Calculated properties

| compound | symmetry | system | expt. | functional | remark | result |
|---|---|---|---|---|---|---|
| delta-titanium(III) nitride | - | -1.5% biaxial strain in the (001) plane | - | GFN1-xTB (tight binding) | - | minimum optical phonon frequency ω_min at the Γ point (imaginary modes negative) 247.2 1/cm |
| Ti2Mo2VN5 | I4mm | - | - | PET-OMat-S (machine-learned potential) | - | minimum optical phonon frequency ω_min at the Γ point (imaginary modes negative) -117.9 1/cm |
| RbN2 | I4/mmm | +0.75% biaxial strain in the (100) plane | - | LDA | - | minimum optical phonon frequency ω_min at the Γ point (imaginary modes negative) 194.8 1/cm |
| LiPTeO6 | Imma | - | - | PBEsol | - | minimum optical phonon frequency ω_min at the Γ point (imaginary modes negative) 143.1 1/cm; orientationally averaged electronic relative permittivity εr,∞ 3.710; n∞ (orientational average) 1.926 |
| ZrPt7Si5Ge3 | Pm | - | - | PET-OMat-S (machine-learned potential) | - | minimum optical phonon frequency ω_min at the Γ point (imaginary modes negative) 30.30 1/cm |
| La2LuTaO7 | Cmmm | - | - | SevenNet-0+D3(BJ) (machine-learned potential) | - | minimum optical phonon frequency ω_min at the Γ point (imaginary modes negative) -130.5 1/cm |
| SiGe | P63mc | - | - | GFN1-xTB (tight binding) | - | minimum optical phonon frequency ω_min at the Γ point (imaginary modes negative) 46.17 1/cm |
| PbBrI | P3m1 | +0.8% biaxial strain in the (0001) plane | - | LDA | - | minimum optical phonon frequency ω_min at the Γ point (imaginary modes negative) 77.13 1/cm |
| CoPtNi2 | C2/m | - | - | EAM (force field) | - | minimum optical phonon frequency ω_min at the Γ point (imaginary modes negative) 108.3 1/cm |
| alpha-quartz silicon(IV) oxide | - | +0.75% biaxial strain in the (0001) plane | - | PET-OMAD-S (machine-learned potential) | - | minimum optical phonon frequency ω_min at the Γ point (imaginary modes negative) 117.4 1/cm |
| SrPbZr2O6 | I-42m | +3% biaxial strain in the (001) plane, other dimensions held | - | PBEsol | - | minimum optical phonon frequency ω_min at the Γ point (imaginary modes negative) -102.2 1/cm |
| BaSrZr2O6 | Pmm2 | - | - | MACE-MPA-0 (machine-learned potential) | - | minimum optical phonon frequency ω_min at the Γ point (imaginary modes negative) 54.51 1/cm |
| SrInVO4 | I4mm | - | - | CHGNet 0.3.0 (machine-learned potential) | - | minimum optical phonon frequency ω_min at the Γ point (imaginary modes negative) -191.4 1/cm |
| w-boron nitride | - | at 8 GPa | BN (hexagonal layered (hBN), P63/mmc) at ambient pressure: size of the birefringence 0.9 (single crystal, at 250 nm, optically negative, imaging spectroscopic ellipsometry); BN (phase not stated) at ambient pressure: electronic permittivity 4.5, refractive index 2.14 (ceramic, at 1e+06 nm, at 300 GHz, partly sample-dependent) | PBE | - | minimum optical phonon frequency ω_min at the Γ point (imaginary modes negative) 476.4 1/cm; orientationally averaged electronic relative permittivity εr,∞ 4.535; n∞ (orientational average) 2.130; birefringence Δn (ne − no) 0.037 |
| alpha-trilithium nitride | - | +1% biaxial strain in the (0001) plane | unstrained Li3N (P6/mmm): refractive index 2.12 (at 589 nm, only one index listed) | PBEsol | doubtful | minimum optical phonon frequency ω_min at the Γ point (imaginary modes negative) -78.94 1/cm; orientationally averaged electronic relative permittivity εr,∞ 5.980; n∞ (orientational average) 2.446 |
| LuRhCo | Imma | - | - | PET-OMat-S (machine-learned potential) | - | minimum optical phonon frequency ω_min at the Γ point (imaginary modes negative) 84.78 1/cm |